Computed values

scrutinyite (PbO2); GGA-PBEsol (remark: without LO-TO splitting); highest zone-center phonon frequency: 598 cm⁻¹ [lab value: PbO2 (P42/mnm): highest zone-centre phonon 653 cm⁻¹ (Raman)]
tetragonal ordered CdSe0.5Te0.5 in P-4m2; BLYP; formation energy: -0.61 eV per atom
TiRu in Pm-3m, on the lattice of TiFe; GGA-PBE; computed band gap: 0.00 eV [lab value: unstrained TiRu (B2, Pm-3m): band gap 0 eV (a metal, no gap)]
rutile-type SiO2; GGA-PBEsol; volume: 8.0 Å³ per atom [lab value: volume 7.76 Å³/atom (diffraction)]
InSbSeTe2, sheet; LAK (remark: doubtful); electron affinity: 4.72 eV
trigonal CSi7 in P3m1; GGA-PBEsol; density of states within about 0.2 eV of the Fermi level: 0.106 states/eV per atom
Cu2TlS2 in I4/mmm; GGA-PBEsol; density of states within about 0.2 eV of the Fermi level: 0.534 states/eV per atom
rhombohedral ordered Na0.5Li0.5NbO3 in R3, +2% (11-20) biaxial strain, out-of-plane dimension fixed; GGA-PBEsol; mean electron effective mass: 1.05 electron masses
willemite-II Si3N4 in I-43d, at p = 8 GPa; LDA; mean electronic relative permittivity: 4.645 [lab value: Si3N4 (P63/m) at ambient pressure: electronic permittivity 4]
rhombohedral CoF3 in R-3c; r²SCAN; density of states within about 0.2 eV of the Fermi level: 0.789 states/eV per atom; spin polarisation near the Fermi level: -99.94 %; largest spin moment on one atom: 3.252 μB [lab value: ordered moment 4.4 μB (rhombohedral VF3 type, for Co, neutron diffraction)]
rutile-type RuO2, under biaxial strain of -2.4% in the (001) plane; PET-MAD-S 1.6 (machine-learned potential); energy relative to the unstrained cell: 15.80 meV/atom; mean in-plane stress, positive in tension: -10.51 GPa
MgP2TiS6 in C2; PBE+D3(BJ) (remark: not the ground state); density: 2.774 g/cm³; mean distance to the nearest neighbour: 2.158 Å; lattice constant a: 5.999 Å; lattice constant b: 10.39 Å; lattice constant c: 6.578 Å; β of the conventional cell: 107.6 °
hexagonal ZnSiN2 in P-6m2; PBE+D3(BJ) (remark: doubtful: the cell is unstable against strain in DFT); elastic constant C11: 294.9 GPa; elastic constant C12: 371.7 GPa; elastic constant C13: -0.35 GPa; elastic constant C33: 143.1 GPa; elastic constant C44: 7.46 GPa
trigonal SrGe2Si2 in P-3m1; GGA-PBE; density of states within about 0.2 eV of the Fermi level: 0.234 states/eV per atom
Ba3Zr3In2C2 in P-4m2; MACE-MPA-0 (machine-learned potential) (remark: without LO-TO splitting); highest zone-center phonon frequency: 489 cm⁻¹
cubic Sn4Pt3PdTi4 in P-43m, constrained to the Ti4PdPt3Ge4 lattice; GLLB-SC; hole mass (harmonic mean over directions): 0.743 m_e
tetragonal NbKO3, -1.5% axial strain in the [110] direction; r²SCAN+D3(BJ)-ATM; energy relative to the unstrained cell: 2.424 meV/atom; uniaxial stress, positive in tension: -4.011 GPa
rhombohedral TiAl2MnO6 in R3; GGA-PBEsol; hole mass (harmonic mean over directions): 3.405 m_e; largest spin moment on one atom: 4.334 μB
TiVO4 in Cmmm, +2.4% biaxial strain in the (100) plane, other dimensions held; LDA; net magnetic moment: 0.17 μB per atom
hexagonal Ti2Nb3Si3 in P63/mcm, constrained to the Zr3Ti2Si3 lattice; r²SCAN; mean distance to the nearest neighbour: 2.681 Å; mean distance from the Nb site to its 15 nearest neighbours: 3.134 Å
tetragonal ordered Zr0.5Ti0.5O2 in I-4m2, -2.4% axial strain in the [110] direction; rigid-ion Morse (force field); volume: 12.8 Å³ per atom
trigonal AlGaIn4As6 in P3m1; revTPSS (remark: doubtful: it includes the strain energy of another functional's geometry); formation energy: -0.21 eV per atom
monoclinic ordered Ta0.5Nb0.5Al2 in P2; GGA-PBEsol; volume: 16.3 Å³ per atom
L12 Al3Lu in Pm-3m; r²SCAN; volume: 18.0 Å³ per atom
rhombohedral Bi2Pb2Te5 in R3m; PBEsol0 (remark: doubtful: the step to a band edge, which was taken from another method's bands, may not hold here); computed smallest direct gap: 0.622 eV
trigonal HfSiC2 in P3m1; GGA-PBE (remark: without LO-TO splitting); highest zone-center phonon frequency: 803 cm⁻¹
orthorhombic AlCoNb in Amm2, +0.5% axial strain in the [010] direction; GGA-PBE; density of states within about 0.4 eV of the Fermi level: 0.941 states/eV per atom
trigonal ordered Hg0.5Zn0.5S0.5Te0.5 in P3m1; GGA-PBEsol (remark: without LO-TO splitting); highest zone-center phonon frequency: 290 cm⁻¹
monoclinic Ni2PdRuGe4 in Pm; SevenNet-0 (machine-learned potential); formation energy: -0.35 eV per atom
monoclinic NbTaHfSi6 in P2; SCAN (remark: doubtful: it includes the strain energy of another functional's geometry); formation energy: -0.47 eV per atom
rhombohedral ordered NiGe0.25Si0.75 in R3, -3% (0001) biaxial strain, out-of-plane dimension fixed; GGA-PBE; density of states within about 0.2 eV of the Fermi level: 0.357 states/eV per atom; energy relative to the unstrained cell: 28.39 meV/atom; mean in-plane stress, positive in tension: -13.40 GPa
orthorhombic ordered Ga0.25Al0.75BN2 in Pmm2; LDA; mean electron effective mass: 0.73 electron masses